Simulation summary

formula  symmetry  system  theory  remark  result  experiment
monoclinic Mo2WRu3Ni6  C2/m  biaxially strained by -2.4% in the (001) plane  HSE06  -  theoretical energy gap 0.00 eV  -
tetragonal CaZrIr2  P4/mmm  biaxially strained by -3% in the (001) plane  SOGGA  -  mean density of states in a window of roughly ±0.2 eV centred on EF 0.343 states/eV per atom; strain energy Es 25.93 meV atom⁻¹; average in-plane stress (tensile positive) -7.256 GPa  -
cubic Ti2MoCr  Fm-3m  -  PBEsol  not the ground state  mean atomic volume 14.6 Å³/atom  -
trigonal Pb4CdSnTe6  P-3m1  -  PET-MAD-S 1.6 (machine-learned potential)  without LO-TO splitting  highest Γ-point phonon frequency 130 cm^-1  -
rhombohedral NbZrCN  R3m  keeping the VZrCN lattice  HSE06  -  lowest zone-centre optic mode frequency (negative when imaginary) 202.7 cm^-1  -
monoclinic NbP4  C2/c  -  PET-MAD-S 1.6 (machine-learned potential)  -  compression modulus 122 GPa  -
trigonal CsRbTeF6  P3  biaxially strained by -0.5% in the (0001) plane  LDA  -  strain energy Es 0.042 meV atom⁻¹; average in-plane stress (tensile positive) -0.105 GPa  -
tetragonal Cd4Cu  I4/mmm  -  r2SCAN  -  lowest zone-centre optic mode frequency (negative when imaginary) 36.21 cm^-1  -
orthorhombic Sc3Ru2Ni  Cmmm  -  PET-OMat-S (machine-learned potential)  -  compression modulus 128 GPa  -
tetragonal zinc telluride  P42/mnm  -  LDA+U+SOC  without LO-TO splitting  highest Γ-point phonon frequency 205 cm^-1  ZnTe (zinc blende, F-43m): highest zone-centre phonon = 177 cm⁻¹ (single crystal, 300 K, off-resonance Raman)
hexagonal WRu3  P63/mmc  keeping the TaRu3 lattice  r2SCAN  without LO-TO splitting  highest Γ-point phonon frequency 224 cm^-1  -
LaZrPd2Ge2  P-3m1  -  SevenNet-0 (machine-learned potential)  -  mean atomic volume 20.5 Å³/atom  -
hexagonal ScTi2B6  P6/mmm  -  PBEsol  without LO-TO splitting  highest Γ-point phonon frequency 911 cm^-1  -
Ti4N  Pm-3m  on the lattice of Zr4N  LAK  -  net spin moment 0.22 Bohr magnetons per atom  -
C2BiO3  C2/m  -  HSE06+D3  without LO-TO splitting  highest Γ-point phonon frequency 1881 cm^-1  -
trigonal MgYAu2Hg2  P-3m1  -  HSE12s  -  lowest zone-centre optic mode frequency (negative when imaginary) 33.88 cm^-1  -
hexagonal Ni3Sn  P63/mmc  uniaxially strained by +2.4% along [1-100], zero transverse strain  PBEsol  -  mean density of states in a window of roughly ±0.2 eV centred on EF 0.627 states/eV per atom; strain energy Es 6.370 meV atom⁻¹; uniaxial stress (tension positive) 6.546 GPa  -
monoclinic SrCaN4  C2  ε_[010] = -1%, uniaxial  r2SCAN  -  mean atomic volume 14.0 Å³/atom  -
Hf4P  Pm-3m  -  M06-SX  -  mean atomic volume 22.3 Å³/atom  -
Cs3HF2  P-3m1  -  TPSSh  -  theoretical energy gap 4.35 eV  -
monoclinic MgInAlSe2S2  C2  -  r2SCAN  -  hole eff. mass (directional harmonic avg.) 1.134 m0; highest Gamma-point phonon wavenumber of the calculated cell 441.8 cm^-1; ΔE_mix vs. I-4 MgInAlSe4 and I-4 MgInAlS4 2.599 meV atom⁻¹  -
rhombohedral InAlPAs  R3m  biaxially strained by +3% in the (0001) plane  PBEsol on HSE06 bands + spin-orbit coupling  doubtful  hole mobility at room temperature averaged over x, y and z 150.4 cm2/V·s; component of the hole mobility tensor normal to the strained plane at room temperature 323.1 cm2/V·s  -
monoclinic Sn2Ge3Se6  C2  -  PBEsol  -  mean atomic volume 24.0 Å³/atom  -
2H delafossite silver aluminium oxide  -  -  PET-OMAD-S (machine-learned potential)  without LO-TO splitting  highest Γ-point phonon frequency 761 cm^-1  AgAlO2 (3-layer polytype, R-3m): highest zone-centre phonon = 711 cm⁻¹ (powder, Raman)
hexagonal TiPtAl  P63/mmc  ε_[11-20] = +1.2%, uniaxial  PBEsol  -  mean atomic volume 15.1 Å³/atom  -
cubic magnesium orthogermanate  Fd-3m  uniaxially strained by +3% along [001], zero transverse strain  HSE06  -  avg. NN distance rNN 1.871 Å; shortest center-to-vertex distance in the Ge coordination polyhedron 1.790 Å; maximum distance from Ge to its first-shell neighbors 1.790 Å  -
tetragonal Hf2Ti2O  P4/mmm  ε_[110] = +2%, uniaxial  PBEsol+U  -  mean density of states in a window of roughly ±0.2 eV centred on EF 0.714 states/eV per atom; strain energy Es 4.128 meV atom⁻¹; uniaxial stress (tension positive) 4.164 GPa  -
tetragonal ZnCdGeSe4  I-4  -  PET-MAD-S 1.6 (machine-learned potential)  -  mean atomic volume 26.6 Å³/atom  -
Ta2RhAl3  P63/mmc  -  rev-vdW-DF2  -  mean atomic volume 15.3 Å³/atom  -
monoclinic Ge2S3Se  Cm  -  PET-OMAD-S+D3(BJ) (machine-learned potential)  doubtful: it relaxed to a cell whose proportions differ from the given one's by over 8%  E_form -0.33 eV atom⁻¹  -
cubic PtAlSn  F-43m  -  PBEsol  without LO-TO splitting  highest Γ-point phonon frequency 223 cm^-1  -
orthorhombic Ta6Cr2MoCo3  Immm  -  r2SCAN  without LO-TO splitting  highest Γ-point phonon frequency 279 cm^-1  -